Computed values

1. 2H-SnS2 (P-3m1), ε_[1-100] = -1%, uniaxial: PBEsol+D3 (remark: without LO-TO splitting) highest-frequency Γ mode without LO–TO splitting 342 cm-1; vs experiment: unstrained SnS2 (P-3m1): highest zone-centre phonon 339 cm⁻¹ (single crystal, room-temperature far-infrared reflectivity)
2. NiSnSe (P213): DFT (PBE) volume 19.0 Å³ per atom